First-principles data

r²SCAN predicts that the La-Cu-Zn-Al compound LaCuZnAl₂ (I4̄m2, #119) (on the lattice of LaAuZnAl2) has a ρλ along the c-axis of 12.08 10⁻¹⁶ Ω m².
r²SCAN predicts that AgAuIn₂S₄ (silver gold indium sulfide) (I4̄, #82) has a min. optical phonon freq. at Γ (imag. as negative) of -27.40 cm⁻¹.
GLLB-SC predicts that ZnPbF₆ (zinc lead fluoride) (R3̄, #148) has a calculated Eg (direct) of 3.833 eV.
Experimentally, unstrained BaTiO3 (phase not stated) has a refractive index of 2.4 (single crystal, at 589 nm, described as isotropic). Experimentally, unstrained BaTiO3 (tetragonal perovskite, P4mm) has an electronic permittivity of 5.3 (single crystal, ellipsometry). r²SCAN predicts that rhombohedral BaTiO₃ (+1.6% biaxial strain in the (11-20) plane, other dimensions held) has a min. optical phonon freq. at Γ (imag. as negative) of 152.9 cm⁻¹, an average ε∞ of 5.020 and a direction-averaged n(0) of 2.240.
PBE0 predicts that LiAuCl2 (I-42d) (on the lattice of LiAgCl2) has a calculated Eg (direct) of 3.239 eV.
HISS gives K2Na2TiTe4 (C222) (-1% biaxial strain in the (100) plane) a calculated Eg (direct) of 2.497 eV, an E_strain of 0.376 meV/atom and a mean biaxial stress (tension positive) of -0.144 GPa.
PBEsol+DMFT predicts that VCoAs (P4/nmm) has a largest lasting magnetic moment of any d shell in the paramagnetic regime of 0.445 μ_B, a largest instantaneous d-shell magnetic moment of 1.825 μ_B and a quasiparticle mass renormalization of 1.617.
GGA-PBEsol predicts that ordered Zn₀.₅Hg₀.₅PbS₂ (P4̄2m, #111) has a mean atomic volume of 28 Å³/atom.
GGA-PBEsol gives SrO₂ (strontium oxide) (Cmcm, #63) (+1.5% uniaxial strain along [001]) a calculated bandgap energy of 2.6 eV.
PET-MAD-S 1.6 (machine-learned potential) predicts that Cu5Si (P-62m) (-3% uniaxial strain along [11-20]) has a mean atomic volume of 11 Å³/atom.
HSE gives roquesite (CuInS₂) (+3% biaxial strain in the (001) plane) an out-of-plane strain normal to (001) of -3.812 %.
rVV10 predicts that CSe (Pnma) has a min. optical phonon freq. at Γ (imag. as negative) of -60.13 cm⁻¹.
GGA-PBEsol gives the Mo-Al-Ni compound Mo₃AlNi₂ (P3m1, #156) a heat of formation of 0.1 eV atom⁻¹.
HSE gives Li₂AcAlSe₃S (Cm, #8) an effective mass of electrons of 0.67 m₀.
HSE12 gives the Nb-Cu-Ni compound NbCuNi₆ (Cmmm, #65) (-3% biaxial strain in the (001) plane, other dimensions held) a mean density of states in a window of roughly ±0.2 eV centred on EF of 0.259 states/eV per atom, an E_strain of 33.08 meV/atom and a mean biaxial stress (tension positive) of -16.70 GPa.
r²SCAN+D3(BJ)-ATM predicts that ordered Zn₀.₅Mg₀.₅ (R3̄m, #166) has a mean density of states in a window of roughly ±0.2 eV centred on EF of 0.392 states/eV per atom.
GGA-PBEsol predicts that PbTiO3 (P21/m) has a min. optical phonon freq. at Γ (imag. as negative) of 43.90 cm⁻¹.
SevenNet-l3i5 (machine-learned potential) predicts that Sc₄P₃Se (Pm3̄m, #221) has a longitudinal wave velocity of the polycrystalline aggregate of 6.511 km s⁻¹, a S-wave velocity of the polycrystalline material of 3.372 km s⁻¹ and a θD from the mean sound velocity of 419.7 K.
DFT-LDA gives InSiO3 (P-31m) an effective mass of electrons of 0.33 m₀.
r²SCAN predicts that MgZrN₂ (magnesium zirconium nitride) (I4₁/amd, #141) (-3% biaxial strain in the (001) plane) has an a of 4.323 Å, a lattice constant c of 9.492 Å, a calculated density of 5.375 g/cm³, an average distance from each atom to its closest neighbor of 2.165 Å, a smallest first-neighbour distance of nitrogen of 2.165 Å and a longest N bond length in the first coordination shell of 2.503 Å.
PET-MAD-S 1.6 (machine-learned potential) predicts that Co2SbAsO2 (P21) (remark: without LO-TO splitting) has an ω_max(Γ) of 556 cm⁻¹.
r²SCAN gives Ba₃Sc₂ZrO₉ (barium scandium zirconium oxide) (P3̄m1, #164) a mean atomic volume of 15 Å³/atom.
GGA-PBEsol gives CuGe₂Te₃ (Imm2, #44) a mean density of states in a window of roughly ±0.2 eV centred on EF of 0.379 states/eV per atom.
GGA-PBEsol predicts that BeCdSe₂ (beryllium cadmium selenide) (Pmc2₁, #26) has a S-wave velocity of the polycrystalline material of 2.253 km s⁻¹ and a θD from the mean sound velocity of 268.4 K.